First-principles data

HSE06@PBE gives a neutral S-on-Se antisite (site 3 of 3) in Cd2Zn2SSe3 (space group Pm) (32-atom cell) a calculated widest gap in the density of states around EF of 1.777 eV and a calculated electronic gap between occupied and empty levels of 1.777 eV.
GGA-PBE predicts that tetragonal NiIn2 (space group I4/mcm, #140) has a lattice constant a of 6.469 Å, a unit-cell parameter c of 5.480 Å, a density of 8.351 g/cm3, an average distance from each atom to its closest neighbor of 2.751 Å and an average distance between Ni and its 10 nearest neighbours of 2.753 Å.
GGA-PBE predicts that monoclinic MgSiO3 (magnesium metasilicate) (space group C2/m, #12) has a formation energy of -2.86 eV/atom. In experiments on MgSiO3 (enstatite, Pbca), the formation enthalpy is -1546.8 kJ/mol (298 K).
GGA-PBE predicts that an ultrathin sheet of hexagonal HfS2 (hafnium(IV) sulfide) (space group P6_3mc, #186) (4-layer slab) has a calculated energy gap of 1.11 eV. When bulk HfS2 (1T, CdI2-type, P-3m1) is measured, the band gap is 1.99 eV (300 K, optical absorption).
GGA-PBE predicts that NiCu5 (space group C2/m) has a lattice constant a of 8.046 Å, a unit-cell parameter b of 3.630 Å, a unit-cell parameter c of 5.104 Å, a density of 8.817 g/cm3, an average distance from each atom to its closest neighbor of 2.540 Å and an angle between the a and c axes of the conventional cell of 108.0 °.
GGA-PBEsol predicts that a neutral Cd-site vacancy (VCd) (site 1 of 4) in monoclinic Cd4MnS5 (space group Cm, #8) (30 atoms per supercell) has an average nearest-neighbor outward relaxation at the defect site of -0.062 Å and a maximum host-atom displacement Δr_max of 0.228 Å.
GGA-PBEsol predicts that orthorhombic WMo2 (010) (space group Fmmm, #69) (film thickness 11.1 Å) has a WF of 4.67 eV.
GGA-PBEsol gives rocksalt caesium iodide (001) (film thickness 7.6 Å) an E_surf of 0.07 J/m2.
PET-OMat-S (machine-learned potential) predicts that rhombohedral InGaSe3 (11-20) (space group R3c, #161) (film thickness 6.8 Å) has an E_surf of 0.12 J/m2.
GGA-PBEsol gives hexagonal BeTiB (11-20) (space group P-6m2, #187) (film thickness 9.8 Å) a density of states N(E) averaged over approximately EF ± 0.2 eV of 0.585 states/eV per atom.
GGA-PBEsol gives cubic PtCdPb (110) (space group F-43m, #216) (film thickness 11.5 Å) a WF of 4.33 eV.
GGA-PBEsol predicts that the (11-20) surface of hexagonal La2O3 (space group P-3m1) (9.8 Å film) has an average distance from each atom to its closest neighbor of 2.321 Å, a distance between the top and bottom atomic planes of the slab of 7.927 Å and a closest atom–atom distance of 2.228 Å.
GGA-PBEsol predicts that orthorhombic PtAgCu2 (space group Pmm2, #25) has an atomic volume of 13.7 Å^3/atom.
SevenNet-0+D3(BJ) (machine-learned potential) predicts that SnSiO4 (space group Cmmm) has a formation energy of -2.16 eV/atom.
GGA-PBEsol gives rocksalt zinc monoxide (110) (film thickness 15.1 Å) an E_surf of 1.62 J/m2.
GGA-PBEsol gives a Ti dopant on a Nb site (TiNb) in cubic Ta2NbIr (space group Fm-3m, #225) (1/8 substitution) a density of states N(E) averaged over approximately EF ± 0.4 eV of 0.541 states/eV per atom.
SevenNet-0 (machine-learned potential) gives monoclinic AlGaO3 (space group C2/m, #12) an atomic volume of 10.4 Å^3/atom.
revPBE predicts that orthorhombic CdZn2S2Se (100) (space group Imm2, #44) (film thickness 8.0 Å) has a calculated energy gap of 2.21 eV.
PBE+D3(BJ) gives a Ga dopant on a Pb site (GaPb) in trigonal TiPb2S6 (space group P-3m1, #164) (1/8 substitution) a lattice constant a of 3.670 Å, a unit-cell parameter c of 16.43 Å, an average distance from the dopant site to its 6 nearest neighbors of 2.486 Å and a per-atom volume change ΔV/V0 of -3.554 %.
LDA gives monoclinic Hf4AgCu (100) (space group C2/m, #12) (film thickness 11.3 Å) a WF of 3.58 eV.
GGA-PBE predicts that B substituting for Si (site 1 of 3) in CSi5 (space group C2/m) (2.5% B) has a lattice constant a of 6.179 Å, a unit-cell parameter b of 10.87 Å, a unit-cell parameter c of 6.143 Å, a mean separation between the doped site and its nearest neighbour (NN) of 1.769 Å and a per-atom volume change ΔV/V0 of -1.843 %.
GGA-PBE gives 4H-carborundum (10-10) (space group P6_3mc, #186) (H-terminated 8.1 Å slab) a distance between the slab's top and bottom atomic planes, not counting H of 7.115 Å and a smallest separation between two non-hydrogen atoms of 1.883 Å.
RPBE predicts that a Ga dopant on a Si site (GaSi) (site 2 of 2) in orthorhombic PtPdSi2 (space group Pmn2_1, #31) (dopant: Ga, 6.25%) has a density of states N(E) averaged over approximately EF ± 0.4 eV of 0.248 states/eV per atom.
PBE+D3(BJ) gives the (11-20) surface of wurtzite CdSe (space group P63mc) (8.6 Å film) a CBM depth below vacuum of 4.23 eV. Measurements on CdSe (hexagonal, P63mc) find an electron affinity of 4.95 eV.
r²SCAN gives cubic K2RbBi (space group Fm-3m, #225) a formation energy of -0.51 eV/atom.
GGA-PBE predicts that the neutral H interstitial (H_i) in monoclinic MgCdZnO3 (space group Cm, #8) (36 atoms per supercell) has a calculated widest gap in the density of states around EF of 0.750 eV and a calculated electronic gap between occupied and empty levels of 0.000 eV.
r²SCAN gives a neutral Mn-site vacancy (VMn) in L21 MnNi2In (32-site supercell, all Δμ = 0 relative to the elemental phases) (remark: doubtful: it includes the strain energy of another functional's geometry) a defect formation enthalpy ΔHf of 1.97 eV.
GGA-PBEsol predicts that a (0001) film of Zn (about 7 Å thick) has a lattice constant a of 2.612 Å, an average distance from each atom to its closest neighbor of 2.612 Å and a vertical distance between the top and bottom atoms of 4.693 Å.
PET-MAD-S 1.6 (machine-learned potential) predicts that Al substituting for Ge (4-fold site) in CaBe2Ge2 (space group Cmme) (1 in 12) has a substitution energy of -0.04 eV.
LDA gives monoclinic Al3GaP3As (space group Cm, #8) a formation energy referenced to the Cm phases of Ga4P3As and Al4P3As of 6.150 meV atom⁻¹.
GGA-PBEsol gives a neutral Si-site vacancy (VSi) (site 2 of 2) in tetragonal LaSi2NbO8 (space group I-4m2, #119) (36-site supercell, all Δμ = 0 relative to the elemental phases) a defect formation enthalpy ΔHf of 9.15 eV.
optB86b-vdW gives monoclinic TiSiN2O (space group Cc, #9) a formation energy of -1.81 eV/atom.